| compound | space group | case | experiment | method | remark | result |
|---|---|---|---|---|---|---|
| RbNbCl6 | #148 | - | - | TASK | - | calculated band gap 2.99 eV |
| TaMoAs4 | #8 | Zr at the Ta position (ZrTa), 1 out of 6 | - | PBEsol | - | electronic density of states near the Fermi level (within about 0.4 eV) 0.400 states/eV per atom |
| Fe2Co5Ni5 | #12 | - | - | r2SCAN | - | cell length a 10.18 Å; b-axis length 3.584 Å; cell length c 7.882 Å |
| Hf6NiSe2 | #157 | neutral interstitial H atom (H(i)), relative to the pure elements, supercell of 27 atoms | - | r2SCAN+rVV10 | doubtful: it includes the strain energy of another functional's geometry | E_form -0.27 eV |
| Ga2BN2P(100) slab | #44 | t_film = 6.4 Å | - | r2SCAN | - | valence band maximum below the vacuum level 5.57 eV |
| Y5Ir2 | #15 | - | - | r2SCAN | - | closest atom–atom distance 2.738 Å |
| orthorhombic SiAs2 | Pbam | sheet, 3 layers | - | HISS | - | valence band maximum below the vacuum level 5.71 eV |
| InAl2As2Sb | #119 | - | - | r2SCAN | - | ΔEf -0.41 eV per atom |
| Sr3Ca4(001) slab | #139 | t_film = 15.1 Å | - | WC | - | work function φ 1.03 eV |
| Ti3Pt2NiSi3 | #156 | neutral vacant Pt site (VPt) (site 2 of 2), relative to the pure elements, supercell of 36 atoms | - | optB88-vdW | doubtful: it includes the strain energy of another functional's geometry | E_form 2.60 eV |
| ordered Ta1.5Nb1.5Pt | #155 | - | - | PBEsol | - | lowest q = 0 optical phonon frequency ν_opt (minus sign if imaginary) 71.27 cm-1 |
| Sr2Fe3O3S2 | #55 | - | ordered moment = 3.75 μB (for Fe, 2 K, neutron powder diffraction) | LDA | - | electronic density of states near the Fermi level (within about 0.4 eV) 0.619 states/eV per atom; spin polarization ratio near the Fermi energy -54.96 %; largest local magnetic moment (spin contribution) 3.255 Bohr magnetons |